Calculated properties

At the HSE06 level, NaLiTeO₄ (I4̄) shows a volume of 16.5 Å³/atom.
According to r2SCAN, the hafnium tantalum niobium carbide HfTaNbC₃ (Imm2) (uniaxial strain ε = -1.5% along [100]) has a volume of 11.5 Å³/atom.
According to HSE06, the magnesium lithium gallium sulfide Mg₂LiGaS₄ (I4̄2m) has a volume of 21.4 Å³/atom.
At the r2SCAN+rVV10 level, GeBi₂Te₄ (R3̄m) (uniaxial strain ε = +0.75% along [11̄00]) shows a volume of 32.6 Å³/atom. As measured, unstrained GeBi2Te4 (R-3m) has a volume of 29.61 Å³/atom (diffraction).
At the r2SCAN level, CaBiAsO6 (P312) (+1% biaxial strain in the (11-20) plane) shows a volume of 13.3 Å³/atom.
At the LDA level, the lead selenide PbSe (P3m1) shows a volume of 28.1 Å³/atom. Measurements on PbSe (Fm-3m) find a volume of 28.67 Å³/atom (298 K, diffraction).
At the vdW-DF3-opt2 level, intermetallic ZrAuIn (F4̄3m) shows a volume of 22.4 Å³/atom.
According to r2SCAN, ordered Mg₀.₅Cd₀.₅S (I4̄2d) has a volume of 24.0 Å³/atom.
According to HISS, the titanium phosphide TiP (P6̄m2) has a volume of 15.4 Å³/atom.
At the HSE06 level, intermetallic LuCo₄Ga (F4̄3m) shows a volume of 14.7 Å³/atom.
At the r2SCAN level, pyrophanite (MnTiO₃) shows a volume of 10.7 Å³/atom. In the lab, it shows a volume of 10.89 Å³/atom (diffraction).
According to r2SCAN, chalcopyrite BeSiN₂ (external pressure of 2.5 GPa) has a volume of 8.3 Å³/atom. As measured, BeSiN2 (Pna21) at ambient pressure has a volume of 8.36 Å³/atom (diffraction).
At the r2SCAN-L level, InPSSe₃ (P1) shows a volume of 27.8 Å³/atom.
According to PBEsol, the lutetium thallium telluride LuTlTe₂ (R3̄m) has a volume of 32.0 Å³/atom.
At the SCAN level, LaSH (P6̄m2) shows a volume of 18.3 Å³/atom.
According to PBEsol, C40 VSi₂ (P6₂22) has a volume of 12.4 Å³/atom. When it is measured, the volume is 12.82 Å³/atom (diffraction).
According to r2SCAN, Ga₅Al₃Sb₂As₆ (Amm2) has a volume of 24.3 Å³/atom.
At the PBEsol level, the cesium scandium mercury bromide CsScHgBr₆ (P312) (external pressure of 1 GPa) shows a volume of 35.2 Å³/atom.
At the Stillinger-Weber (force field) level, Hg5SeTe4 (I-4) shows a volume of 32.5 Å³/atom.
At the SCAN+rVV10 level, the gallium aluminum phosphide GaAl₂P₃ (Imm2) shows a volume of 20.3 Å³/atom.
According to optPBE-vdW, YOI (R3̄m) has a volume of 24.3 Å³/atom.
At the SCAN+rVV10 level, Fr₃CsAt₄ (Im3̄m) shows a volume of 51.7 Å³/atom.
According to MACE-MPA-0 (machine-learned potential), InB₃P₂As₂ (Amm2) has a volume of 16.0 Å³/atom.
At the PBEsol+D3 level, KLaS2 (R-3m) (+3% uniaxial strain along [1-100]) shows a volume of 28.3 Å³/atom. As measured, unstrained KLaS2 (R-3m) has a volume of 28.79 Å³/atom (300 K, diffraction).
According to HSE06, Zr₂VC₂N (I4/mmm) has a volume of 11.7 Å³/atom.
According to HSEsol+SOC, purple plague (AuAl₂) (Fm3̄m) (-1% (111) biaxial strain) has a volume of 17.6 Å³/atom. Experimentally, unstrained AuAl2 (Fm-3m) has a volume of 18.00 Å³/atom (diffraction).
At the r2SCAN+rVV10 level, intermetallic Ta₃Co₃Rh₂ (Amm2) shows a volume of 13.7 Å³/atom.
At the EAM (force field) level, intermetallic Ti₅Mo (P1̄) shows a volume of 17.4 Å³/atom.
According to MACE-MPA-0 (machine-learned potential), the barium actinium gallium oxide BaAcGaO₄ (I4mm) has a volume of 15.1 Å³/atom.
According to PBEsol, In3Pb (Pm-3m) has a volume of 27.0 Å³/atom.
According to PET-MAD-S 1.6 (machine-learned potential), post-perovskite CaPtO₃ has a volume of 11.5 Å³/atom. In the lab, it shows a volume of 11.40 Å³/atom (diffraction).
At the r2SCAN level, RbNaCdSnS₄ (I4̄) shows a volume of 27.6 Å³/atom.